DFT results

MnS (space group P-3m1, no. 164) was studied in r2SCAN+rVV10, where its modulus of rigidity (G) equals 18 GPa and its Young's modulus (Y) equals 50 GPa. Within r²SCAN, Ni3Ga2Ge (space group P6/mmm) is found to have a net magnetic moment μ of 0.00 μB per atom. Within r2SCAN+rVV10, Ga2Te (space group C2/m) is found to have a crystal density of 5.48 g/cm³, an energy relative to the most stable decomposition products of 30 meV/atom, a crystal binding energy relative to isolated atoms of 3.10 eV atom⁻¹ and a total density of states (TDOS) at E_F of 0.08 per eV per atom. Within GGA-PBEsol, Ti₃Nb₂Mn₆Al (space group P-3m1, no. 164) is found to have a crystal density of 7.19 g/cm³, an energy relative to the most stable decomposition products of 69 meV/atom and a total density of states (TDOS) at E_F of 1.01 per eV per atom. Ni3In2O6 (space group C2/m) was studied in r2SCAN+U, where its cell volume per atom equals 11.2 Å³/atom. Within r2SCAN+rVV10, InHfSbS₅ (space group P3m1, no. 156) is found to have a calculated minimum direct band gap of 1.08 eV. Th₂Fe₃Pd₁₅ (space group P4/mmm, no. 123) was studied in r²SCAN, where its net magnetic moment μ equals 0.00 μB per atom. Sc₃WN₅ (space group P1, no. 1) was studied in r²SCAN, where its formation energy equals -1.52 eV atom⁻¹. Within r²SCAN, the (110) surface of La2MoO6 (space group P-1) (remark: perhaps lowered by a distortion) is found to have a surface energy per unit area of 0.42 J/m². Fe2PdSn (space group P3m1) was studied in r²SCAN, where its crystal density equals 8.78 g/cm³, its energy relative to the most stable decomposition products equals 51 meV/atom, its crystal binding energy relative to isolated atoms equals 4.37 eV atom⁻¹ and its total density of states (TDOS) at E_F equals 0.50 per eV per atom. PtGeO₃ (space group R-3, no. 148) was studied in r²SCAN, where its formation energy equals -1.10 eV atom⁻¹. Within r2SCAN+rVV10, PdAs₂S₄ (space group R-3m, no. 166) is found to have a crystal density of 4.01 g/cm³, an energy relative to the most stable decomposition products of 96 meV/atom and a crystal binding energy relative to isolated atoms of 3.43 eV atom⁻¹. Within r2SCAN+U, Ti₃SiO₆ (space group Pca2₁, no. 29) is found to have a formation energy of -3.05 eV atom⁻¹. Within r²SCAN, W₃CrFe₆Ge₂ (space group P3m1, no. 156) is found to have a net magnetic moment μ of 1.34 μB per atom. Al6O8(O2) (space group C2/m) was studied in r²SCAN, where its crystal density equals 3.73 g/cm³, its energy relative to the most stable decomposition products equals 240 meV/atom and its crystal binding energy relative to isolated atoms equals 5.99 eV atom⁻¹. KNiP2O7 (space group P21/c) was studied in r²SCAN (remark: the magnetic order is undecided), where its net magnetic moment μ equals 0.00 μB per atom. Within HSE, CdAuS2 (space group P-1) is found to have a calculated minimum direct band gap of 1.46 eV. SmCo₂Be₂(112) surface (space group I4/mmm, no. 139) was studied in r²SCAN, where its surface energy per unit area equals 1.62 J/m². V₃Mn₆C (space group I4/mmm, no. 139) was studied in r²SCAN, where its largest local moment equals 3.26 μ_B, its magnetization equals 0.00 T and its spin polarization ratio at the Fermi energy (absolute value) equals 0.00 %. Within r²SCAN, Ti₃Mn₈Sn₅(321) surface (space group Pm-3m, no. 221) is found to have a surface energy per unit area of 1.22 J/m². Within r²SCAN, FeB₂ (space group I4₁/amd, no. 141) is found to have a cell volume per atom of 7.9 Å³/atom. In the lab, FeB2 (P6/mmm) shows a volume of 8.12 Å³/atom (diffraction). Within r2SCANh, Ba₂Sm₂ZnNiMnFeO₁₀ (space group P-4m2, no. 115) is found to have a formation energy of -2.65 eV atom⁻¹. Within LAK, RbNa₂P (space group Fm-3m, no. 225) is found to have a net magnetic moment μ of 0.00 μB per atom. LaTi3O6 (space group Cc) was studied in r2SCAN+U (remark: the magnetic order is undecided), where its net magnetic moment μ equals 0.00 μB per atom.